First-principles data

| formula | symmetry | case | experiment | functional | remark | calculated smallest direct gap [eV] |
|---|---|---|---|---|---|---|
| zinc-blende BP | F-43m | - | BP (F-43m): smallest direct gap = 4.25 eV (film, photo- and electroreflectance) | GW (G₀W₀@PBEsol) | - | 4.314 |
| Sn3GeO8 | Immm | +1.5% biaxial strain in the (100) plane | - | TPSS | - | 1.067 |
| Zn$_{2}$Mg$_{2}$S$_{3}$Se | Amm2, #38 | (100) plane strained biaxially by +1% | - | GGA-PBE | - | 1.979 |
| Ge4SSe3 | Pm | +1.2% uniaxial strain along [100] | - | rVV10 | - | 1.140 |
| AlSc$_{3}$N$_{4}$ | P4/mmm, #123 | +2.4% [110] uniaxial strain, lateral dimensions fixed | - | HSEsol | - | 1.047 |
| PbGe$_{3}$Si$_{2}$N$_{8}$ | Pm, #6 | - | - | GLLB-SC | - | 2.415 |
| Os$_{4}$GeSi$_{3}$ | R3, #146 | (11-20) plane strained biaxially by +1.5% | - | HSE06@PBE | - | 0.902 |
| CuAgCl$_{2}$ | P3m1, #156 | - | - | HSEsol | - | 1.944 |
| Zr$_{2}$SnBaO$_{6}$ | Cmcm, #63 | - | - | HSE06@PBE | - | 3.996 |
| GeTi$_{2}$O$_{6}$ | C2, #5 | - | - | HSE | - | 5.362 |
| SnMoSi | P3$_{2}$12, #153 | (0001) plane strained biaxially by -3% | - | HSE06@PBE | - | 0.862 |
| MoW$_{3}$O$_{12}$ | Amm2, #38 | - | - | r²SCAN | - | 0.678 |
| SnGeS2Se2 | - | sheet | - | HSE06@PBE | - | 0.980 |
| spinel Rh$_{2}$ZnO$_{4}$ | - | - | band gap = 2.1 eV (normal spinel, approximate; ligand-field gap) | HSE06@PBE | - | 2.677 |
| AgLaSeTe | R3m, #160 | P = 1 GPa | - | PBE+D3(BJ) | doubtful: the cells may differ in a second way, such as a distortion that only some of them made, so their differences needn't come from the stated change | 1.219 |
| ZrMoS4 | P-6m2 | -1.6% uniaxial strain along [0001] | - | GFN1-xTB (tight binding) | doubtful: it relaxed to a cell whose proportions differ from the given one's by over 8% | 0.755 |